- Pb$_{2}$HfBa$_{3}$O$_{9}$ [P4/mmm]: SevenNet-l3i5 (machine-learned potential) polycrystalline shear modulus in the Voigt-Reuss-Hill approximation 71.03 GPa, Young's modulus (Voigt–Reuss–Hill average) 177.4 GPa
- In$_{2}$ZnSe$_{4}$ [Ama2]: PET-OMAD-S+D3(BJ) (machine-learned potential) polycrystalline shear modulus in the Voigt-Reuss-Hill approximation 19.98 GPa, Young's modulus (Voigt–Reuss–Hill average) 51.41 GPa, ω$_{max}$(Γ) of the simulation cell 229.2 cm^-1, energy relative to the I$\bar{4}$ ordering 11.27 meV atom⁻¹, Voigt-Reuss-Hill Poisson ratio ν$_{VRH}$ 0.287, polycrystalline P-wave velocity 3.406 km/s
- MgSiN$_{2}$ [R3m], in the MgGeN$_{2}$ lattice: DFT (LDA) polycrystalline shear modulus in the Voigt-Reuss-Hill approximation 75.31 GPa, Young's modulus (Voigt–Reuss–Hill average) 182.9 GPa, C$_{11}$ 228.8 GPa, C$_{12}$ 70.78 GPa, C$_{13}$ 26.94 GPa; vs experiment: unstrained MgSiN2 (Pna21): shear modulus 113 GPa (powder), Young's modulus 281 GPa (ceramic)
- YLiF$_{4}$ [R$\bar{3}$m]: PET-MAD-S 1.6 (machine-learned potential) polycrystalline shear modulus in the Voigt-Reuss-Hill approximation 27.75 GPa, Young's modulus (Voigt–Reuss–Hill average) 71.38 GPa, C$_{11}$ 145.2 GPa, C$_{12}$ 59.08 GPa, C$_{13}$ 30.61 GPa, C$_{33}$ 51.29 GPa; vs experiment: YLiF4 (I41/a): shear modulus 32 GPa, Young's modulus 75 GPa
- MoCoSi$_{2}$ [P4/mmm]: PET-OMat-S (machine-learned potential) polycrystalline shear modulus in the Voigt-Reuss-Hill approximation 73.81 GPa, Young's modulus (Voigt–Reuss–Hill average) 197.1 GPa, Voigt-Reuss-Hill Poisson ratio ν$_{VRH}$ 0.335, polycrystalline P-wave velocity 6.528 km/s, S-wave velocity of the polycrystalline material 3.249 km/s, Debye temperature (elastic) 467.3 K
- Sn3SSeTe [P3m1]: DFT-PBEsol (remark: doubtful) polycrystalline shear modulus in the Voigt-Reuss-Hill approximation 31.49 GPa, Young's modulus (Voigt–Reuss–Hill average) 79.10 GPa, C$_{11}$ 95.27 GPa, C$_{12}$ 28.54 GPa, C$_{13}$ 41.01 GPa, C$_{33}$ 75.12 GPa
- Bi$_{3}$Sb$_{5}$ [R3m]: MACE-MPA-0+D3(BJ) (machine-learned potential) polycrystalline shear modulus in the Voigt-Reuss-Hill approximation 11.10 GPa, Young's modulus (Voigt–Reuss–Hill average) 29.67 GPa, C$_{11}$ 62.81 GPa, C$_{12}$ 23.51 GPa, C$_{13}$ 23.36 GPa, C$_{33}$ 28.70 GPa
- Sb [Pm-3m], started as P21/m: PET-MAD-S 1.6 (machine-learned potential) polycrystalline shear modulus in the Voigt-Reuss-Hill approximation 25.77 GPa, Young's modulus (Voigt–Reuss–Hill average) 66.46 GPa, C$_{11}$ 127.5 GPa, C$_{12}$ 15.27 GPa, C$_{44}$ 14.43 GPa, energy difference ΔE with respect to the Pm$\bar{3}$m phase -0.66 meV atom⁻¹; vs experiment: Sb (A7, R-3m): shear modulus 20.7 GPa; Sb (R-3m): Young's modulus 77.9 GPa (298 K)
- ZnSiO$_{3}$ [R32]: SevenNet-l3i5 (machine-learned potential) polycrystalline shear modulus in the Voigt-Reuss-Hill approximation 70.80 GPa, Young's modulus (Voigt–Reuss–Hill average) 190.2 GPa, C$_{11}$ 302.8 GPa, C$_{12}$ 197.4 GPa, C$_{13}$ 103.4 GPa, C$_{33}$ 405.0 GPa
- Ta2MoN3 [P-6m2]: SevenNet-l3i5 (machine-learned potential) polycrystalline shear modulus in the Voigt-Reuss-Hill approximation 126.2 GPa, Young's modulus (Voigt–Reuss–Hill average) 336.0 GPa, C$_{11}$ 522.7 GPa, C$_{12}$ 297.4 GPa, C$_{13}$ 148.2 GPa, C$_{33}$ 763.7 GPa
- AlLaTe$_{3}$ [P3m1]: MACE-MPA-0+D3(BJ) (machine-learned potential) polycrystalline shear modulus in the Voigt-Reuss-Hill approximation 10.56 GPa, Young's modulus (Voigt–Reuss–Hill average) 27.11 GPa, C$_{11}$ 40.94 GPa, C$_{12}$ 17.42 GPa, C$_{13}$ 11.98 GPa, C$_{33}$ 28.19 GPa
- ScInN2 [P3m1]: PET-MAD-S 1.6 (machine-learned potential) polycrystalline shear modulus in the Voigt-Reuss-Hill approximation 47.41 GPa, Young's modulus (Voigt–Reuss–Hill average) 127.1 GPa, C$_{11}$ 220.8 GPa, C$_{12}$ 115.8 GPa, C$_{13}$ 105.9 GPa, C$_{33}$ 139.6 GPa